First-principles data

We ran r²SCAN on Sr8AgSn2 (C2/m) and found that its volume is 40.4 Å3/atom.
When MgAgAs (Pnma) is calculated with r²SCAN, the volume is 19.0 Å3/atom. When MgAgAs (F-43m) is measured, the volume is 20.25 Å³/atom (diffraction).
When Lu₂Ni₂Al (Immm) is calculated with r²SCAN, the volume is 17.5 Å3/atom.
When LaPt₅Ga₂ (Immm) is calculated with r²SCAN, the volume is 17.7 Å3/atom.
When Rb₄CaF₆ (R3̄c) is calculated with r²SCAN, the volume is 20.3 Å3/atom.
We ran r²SCAN on MgPd6Ga (Cmmm) and found that its volume is 15.0 Å3/atom.
We ran r2SCAN+rVV10 on RuAuSb6 (C2/m) and found that its volume is 26.4 Å3/atom.
We ran r²SCAN on Rh₃B (Cmcm) and found that its volume is 12.0 Å3/atom.